Compound; Symmetry; Case; lab value; Theory; Remark; Result
Cd3ZnBr8; -; sheet; -; LDA; -; conduction band minimum below the vacuum level 3.88 eV
HfSn3O8; Pm, #6; -1.6% [100] uniaxial strain; -; vdW-DF-cx; -; theoretical band gap 2.09 eV
MgScSe2I; I-4m2; +1.5% shear strain between [001] and [100]; -; HSE; -; theoretical Eg (direct) 2.775 eV
HfZr3S8; P-4m2; -; -; revPBE; -; theoretical band gap 0.92 eV
Eu2Pt6As3; I41/amd; -; -; PBE+U; -; atomic volume 19.7 Å³ per atom
MgCdHgSe3; P3m1, #156; (11-20)-plane biaxial strain: +0.8%; -; MACE-MPA-0 (machine-learned potential); -; "elastic strain energy 0.783 meV atom⁻¹; ⟨σ∥⟩ (tension positive) 0.533 GPa"
MgZn4CoO6; P3m1; -; -; r²SCAN; "not the ground state; doubtful: it includes the strain energy of another functional's geometry"; formation enthalpy -1.74 eV per atom
SnSiC2; P3m1, #156; P3m1 ordering, 38% unlike pairs; -; r2SCAN+rVV10; doubtful: it includes the strain energy of another functional's geometry; formation enthalpy 0.33 eV per atom
AgCuIn2Se2S2; P-4; +1.6% biaxial strain in the (100) plane; -; PET-MAD-S 1.6 (machine-learned potential); -; "elastic strain energy 1.940 meV atom⁻¹; ⟨σ∥⟩ (tension positive) 0.753 GPa"
TiW; Cmmm, #65; -; -; EAM (force field); -; atomic volume 16.8 Å³ per atom
La3MnO6; Cmc21; -; -; PBE+U; -; "lattice parameter a 9.562 angstrom; b-axis lattice constant 11.79 angstrom; cell parameter along the c axis 5.748 angstrom"
Ga5AlP5As; Cm, #8; under an applied pressure of 0.5 GPa; -; GGA-PBE; -; atomic volume 21.7 Å³ per atom
AgCuCoSn; Pmm2; -; -; GGA-PBE; -; atomic volume 15.7 Å³ per atom
Cu2Sb; P4/nmm, #129; -0.5% [110] uniaxial strain; unstrained Cu2Sb (P4/nmm): volume 16.28 Å³/atom (diffraction); vdW-DF2; -; atomic volume 19.0 Å³ per atom
TiTaNbC3; P3m1, #156; (10-10)-plane biaxial strain: +0.75%; -; MACE-MPA-0 (machine-learned potential); -; atomic volume 11.0 Å³ per atom
ScAlN2; R-3m, #166; -; -; TPSS; -; atomic volume 10.0 Å³ per atom